Simulation summary

Q: What does r2SCAN give for tetragonal BeEuSi (I4_1md)?
A: The max. atomic moment is 6.71 μ_B, the Js is 1.44 T, the modulus of the electron spin polarization P(EF) is 61 % and the lowest energy among non-FM spin configurations, referenced to FM is 49 meV per magnetic atom.

Task: estimate the r2SCAN+U result for KVCl2F2 (P4/mbm).
Answer: max. atomic moment 1.53 μ_B, Js 0.00 T and lowest energy among non-FM spin configurations, referenced to FM -2 meV per magnetic atom

Task: estimate the r2SCAN result for orthorhombic Al5Ce4Ni15 (Cmmm) (remark: the magnetic order is undecided).
Answer: max. atomic moment 0.43 μ_B, Js 0.06 T and modulus of the electron spin polarization P(EF) 25 %

Q: What does PBE give for orthorhombic GdNiZn (Pnma)?
A: The max. atomic moment is 6.96 μ_B, the Js is 0.00 T, the modulus of the electron spin polarization P(EF) is 0.0 % and the lowest energy among non-FM spin configurations, referenced to FM is -5 meV per magnetic atom.

Task: estimate the r2SCAN+U result for monoclinic K2NiO6Pt (C2/c).
Answer: max. atomic moment 0.46 μ_B, Js 0.00 T and lowest energy among non-FM spin configurations, referenced to FM -2 meV per magnetic atom

Task: estimate the r2SCAN result for LaMnCuGe2 (P4/nmm).
Answer: max. atomic moment 3.75 μ_B, Js 0.00 T, modulus of the electron spin polarization P(EF) 0.0 % and lowest energy among non-FM spin configurations, referenced to FM -82 meV per magnetic atom

Task: estimate the r2SCAN+U result for tetragonal O11Sr7V2 (I4/mmm) (remark: the magnetic order is undecided).
Answer: max. atomic moment 0.81 μ_B, Js 0.00 T, modulus of the electron spin polarization P(EF) 0.0 % and lowest energy among non-FM spin configurations, referenced to FM 0.0 meV per magnetic atom

Task: estimate the r2SCAN result for Y2Os2Al2B (I4/mmm).
Answer: max. atomic moment 0.08 μ_B, Js 0.06 T, modulus of the electron spin polarization P(EF) 20 % and lowest energy among non-FM spin configurations, referenced to FM 23 meV per magnetic atom

Q: What does r2SCAN+rVV10 give for monoclinic Na2O6ReW (P2_1/c)?
A: The max. atomic moment is 0.89 μ_B, the Js is 0.00 T, the modulus of the electron spin polarization P(EF) is 0.0 % and the lowest energy among non-FM spin configurations, referenced to FM is -168 meV per magnetic atom.

Q: What does r2SCAN+rVV10 give for tetragonal AsMn2TeTl (P4/nmm)?
A: The max. atomic moment is 3.98 μ_B, the Js is 0.00 T and the lowest energy among non-FM spin configurations, referenced to FM is -380 meV per magnetic atom.

Q: What does r2SCAN+U give for tetragonal MnO4Sn (I4_1md)?
A: The max. atomic moment is 2.60 μ_B, the Js is 0.00 T and the lowest energy among non-FM spin configurations, referenced to FM is -3.9 meV per magnetic atom.

Q: What does PBE give for rhombohedral MnNiO2 (R-3m)?
A: The max. atomic moment is 3.86 μ_B and the Js is 0.00 T.

Q: What does HSE06 give for monoclinic BiO4Os (C2/c)?
A: The max. atomic moment is 1.29 μ_B and the Js is 0.00 T.

Q: What does r2SCAN+rVV10 give for LiNbO3-type manganese metastannate?
A: The max. atomic moment is 4.09 μ_B, the Js is 0.00 T and the lowest energy among non-FM spin configurations, referenced to FM is -33 meV per magnetic atom.

Task: estimate the r2SCAN result for NiAs-type manganese antimonide (P6_3/mmc).
Answer: max. atomic moment 3.88 μ_B, Js 1.00 T, modulus of the electron spin polarization P(EF) 4 % and lowest energy among non-FM spin configurations, referenced to FM 77 meV per magnetic atom
Experimentally, it has an ordered moment of 3.3 μB (powder, for Mn, 293 K, form factor extrapolated to H = 0, neutron diffraction) and a saturation magnetisation of 0.892 T (298 K).

Q: What does r2SCAN+rVV10 give for hexagonal FeO3V (P6_3/mmc)?
A: The max. atomic moment is 3.51 μ_B, the Js is 0.00 T and the lowest energy among non-FM spin configurations, referenced to FM is -173 meV per magnetic atom.
Measurements on FeO3V (phase not stated) find a saturation moment per atom of 0.03 μB (4.2 K, at 11 kG, weak net moment, vibrating coil magnetometer).

Q: What does r2SCAN+U give for tetragonal strontium cobaltite (P4/mmm)?
A: The max. atomic moment is 2.43 μ_B, the Js is 0.60 T, the modulus of the electron spin polarization P(EF) is 13 % and the lowest energy among non-FM spin configurations, referenced to FM is 33 meV per magnetic atom.
Measurements on SrCoO3 (cubic perovskite, Pm-3m) find an ordered moment of 2.5 μB (single crystal, for Co, high-pressure synthesis) and a saturation moment per atom of 0.5 μB.

Task: estimate the r2SCAN+rVV10 result for orthorhombic Br2Cl4Tl2V (Fmmm).
Answer: max. atomic moment 0.94 μ_B, Js 0.00 T and lowest energy among non-FM spin configurations, referenced to FM -1 meV per magnetic atom

Task: estimate the PBE result for trigonal Eu2F2P (P-3m1).
Answer: max. atomic moment 6.43 μ_B, Js 1.51 T, modulus of the electron spin polarization P(EF) 100 % and lowest energy among non-FM spin configurations, referenced to FM 1 meV per magnetic atom

Q: What does r2SCAN give for monoclinic ordered AcZr0.5Ti0.5O3 (P2_1/c)?
A: The max. atomic moment is 1.07 μ_B, the Js is 0.00 T, the modulus of the electron spin polarization P(EF) is 0.0 % and the lowest energy among non-FM spin configurations, referenced to FM is -33 meV per magnetic atom.

Task: estimate the r2SCAN+U result for CuMn2O4 (Imma).
Answer: max. atomic moment 3.49 μ_B and modulus of the electron spin polarization P(EF) 100 %

Task: estimate the r2SCAN result for Ti3N4 (Pm-3m).
Answer: max. atomic moment 0.29 μ_B, Js 0.12 T, modulus of the electron spin polarization P(EF) 58 % and lowest energy among non-FM spin configurations, referenced to FM 15 meV per magnetic atom

Task: estimate the r2SCAN result for rhombohedral Ba2MnO6Sn (R-3m).
Answer: max. atomic moment 2.50 μ_B, Js 0.00 T and lowest energy among non-FM spin configurations, referenced to FM -8 meV per magnetic atom

Q: What does r2SCAN+rVV10 give for rhombohedral Br3LiV (R32)?
A: The max. atomic moment is 2.53 μ_B, the Js is 0.00 T and the lowest energy among non-FM spin configurations, referenced to FM is -86.4 meV per magnetic atom.